compound; space group; case; theory; remark; result; lab value
Ba2InTaO6; Fm-3m; -; r2SCAN; -; "calculated density 7.703 g/cm^3; mean distance to the closest neighbouring atom 2.199 Å; lattice constant a 8.314 Å; mean distance d_avg of the 6 nearest atoms from the In site 2.164 Å"; a = 8.281 Å
Cu₂SSe; #156; -; rev-vdW-DF2; -; "calculated density 5.368 g/cm^3; mean distance to the closest neighbouring atom 2.291 Å; lattice constant a 3.874 Å; lattice parameter c 17.00 Å; mean first-shell distance at the Cu site 2.414 Å"; -
BaSiO₂S; #123; -; PBE; -; "calculated density 5.136 g/cm^3; mean distance to the closest neighbouring atom 2.237 Å; lattice constant a 4.035 Å; lattice parameter c 4.557 Å; mean distance d_avg of the 4 nearest atoms from the Si site 2.017 Å"; -
La₂Rh₂Li; #127; -; r2SCAN; -; "calculated density 7.061 g/cm^3; mean distance to the closest neighbouring atom 2.914 Å; lattice constant a 7.771 Å; lattice parameter c 3.821 Å; mean distance d_avg of the 4 nearest atoms from the Li site 3.003 Å"; -
K₂Na₂PBr; #99; -; PBE; -; "calculated density 2.054 g/cm^3; mean distance to the closest neighbouring atom 3.030 Å; lattice constant a 4.967 Å; lattice parameter c 7.705 Å; mean first-shell distance at the K site 3.765 Å"; -
TaTiW2; F-43m; -; PBEsol; -; "calculated density 15.42 g/cm^3; mean distance to the closest neighbouring atom 2.753 Å; lattice constant a 6.357 Å; mean distance d_avg of the 8 nearest atoms from the Ti site 2.753 Å"; -
Sc₃GaAl₂N₆; #156; -; PBEsol; -; "calculated density 3.811 g/cm^3; mean distance to the closest neighbouring atom 1.962 Å; lattice constant a 3.320 Å; lattice parameter c 31.27 Å; mean distance d_avg of the 4 nearest atoms from the Sc site 2.053 Å"; -
LiNbO3-type TiFeO₃; -; -; PBE; not the ground state; "calculated density 4.797 g/cm^3; mean distance to the closest neighbouring atom 1.933 Å; lattice constant a 5.106 Å; lattice parameter c 13.95 Å; mean distance d_avg of the 6 nearest atoms from the Fe site 2.101 Å"; density = 4.9 g/cm³ (wangdaodeite (LiNbO3 type)), a = 5.124, c = 13.747 Å (LiNbO3-type, hexagonal setting, synchrotron powder XRD)
Sn2CGe; R3m; -; PBE; -; "calculated density 5.849 g/cm^3; mean distance to the closest neighbouring atom 2.348 Å; lattice constant a 3.969 Å; lattice parameter c 20.11 Å; mean first-shell distance at the Sn site 2.335 Å"; -
cesium telluride (Cs₂Te); #225; -; PBE; -; "calculated density 3.571 g/cm^3; mean distance to the closest neighbouring atom 3.902 Å; lattice constant a 9.011 Å; mean distance d_avg of the 4 nearest atoms from the Cs site 3.902 Å"; Cs2Te (Pnma): density = 4.3 g/cm³ (pycnometric)
Zr₃CN₂; #71; -; PBE; -; "calculated density 6.969 g/cm^3; mean distance to the closest neighbouring atom 2.308 Å; lattice constant a 3.280 Å; b lattice parameter 4.627 Å; lattice parameter c 9.851 Å; mean distance d_avg of the 6 nearest atoms from the Zr site 2.318 Å"; -
Sc₂NF₂Br; #187; -; LDA; -; "calculated density 4.419 g/cm^3; mean distance to the closest neighbouring atom 2.202 Å; lattice constant a 3.659 Å; lattice parameter c 14.38 Å; mean first-shell distance at the Sc site 2.126 Å"; -
bismuth phosphide (BiP); #186; -; PBEsol; -; "calculated density 6.547 g/cm^3; mean distance to the closest neighbouring atom 2.712 Å; lattice constant a 4.847 Å; lattice parameter c 5.984 Å; minimum nearest-neighbour distance for Bi 2.712 Å"; -
Hf₃Ti₃CN₅; #10; -; PBEsol; -; "calculated density 9.981 g/cm^3; mean distance to the closest neighbouring atom 2.159 Å; lattice constant a 5.353 Å; b lattice parameter 3.114 Å; lattice parameter c 7.595 Å; β angle of the conventional unit cell 90.13 degrees"; -
InAlP₂; #115; -; PBEsol; -; "calculated density 3.724 g/cm^3; mean distance to the closest neighbouring atom 2.419 Å; lattice constant a 4.005 Å; lattice parameter c 5.664 Å; mean distance d_avg of the 4 nearest atoms from the Al site 2.383 Å"; -
A15 Mo₃Os; #223; +2.4% biaxial strain in the (001) plane; PBEsol; -; "calculated density 12.75 g/cm^3; mean distance to the closest neighbouring atom 2.554 Å; shortest Os nearest-neighbour distance 2.744 Å; first-shell Os bond distance (max.) 2.827 Å; lattice strain perpendicular to the (001) planes -1.567 %"; unstrained Mo3Os (Pm-3n): density = 13.1 g/cm³ (approximate)
La₂NiAlO₆; #12; -; PBE; -; "calculated density 6.619 g/cm^3; mean distance to the closest neighbouring atom 2.005 Å; lattice constant a 9.509 Å; b lattice parameter 5.369 Å; lattice parameter c 5.432 Å; β angle of the conventional unit cell 123.8 degrees"; -
C; Fd-3m; -; PBEsol; -; "calculated density 3.544 g/cm^3; mean distance to the closest neighbouring atom 1.540 Å; lattice constant a 3.558 Å; mean distance d_avg of the 4 nearest atoms from the C site 1.540 Å"; density = 3.514 g/cm³ (diamond, theoretical (X-ray) density), a = 3.57 Å (diamond, natural diamond)
Li₆S₂ClI; #123; -; PBE; -; "calculated density 2.196 g/cm^3; mean distance to the closest neighbouring atom 2.506 Å; lattice constant a 4.659 Å; lattice parameter c 9.338 Å; mean distance d_avg of the 6 nearest atoms from the S site 2.332 Å"; -
Ta₂Mo; #69; -; PBEsol; -; "calculated density 15.07 g/cm^3; mean distance to the closest neighbouring atom 2.711 Å; lattice constant a 3.211 Å; b lattice parameter 4.675 Å; lattice parameter c 13.44 Å; mean distance d_avg of the 8 nearest atoms from the Ta site 2.807 Å"; -
boron phosphide (BP); #42; -; rev-vdW-DF2; -; "calculated density 2.102 g/cm^3; mean distance to the closest neighbouring atom 1.854 Å; lattice constant a 3.216 Å; b lattice parameter 7.389 Å; lattice parameter c 5.556 Å; mean distance d_avg of the 3 nearest atoms from the P site 1.854 Å"; BP (sphalerite, F-43m): density = 2.9 g/cm³ (low-temperature form)
Pt₂Pd₃Ge₂Sn₃; #156; -; r2SCAN; -; "calculated density 9.986 g/cm^3; mean distance to the closest neighbouring atom 2.608 Å; lattice constant a 4.091 Å; lattice parameter c 13.89 Å; mean first-shell distance at the Sn site 2.775 Å"; -
Sc₃Y₂GaN₆; #146; -; PBE; -; "calculated density 4.435 g/cm^3; mean distance to the closest neighbouring atom 2.096 Å; lattice constant a 6.455 Å; lattice parameter c 14.52 Å; mean distance d_avg of the 4 nearest atoms from the Y site 2.274 Å"; -
PbCaCd2O4; P4/mmm; -; PBE; -; "calculated density 7.012 g/cm^3; mean distance to the closest neighbouring atom 2.323 Å; lattice constant a 4.363 Å; lattice parameter c 6.669 Å; mean distance d_avg of the 8 nearest atoms from the Pb site 2.811 Å"; -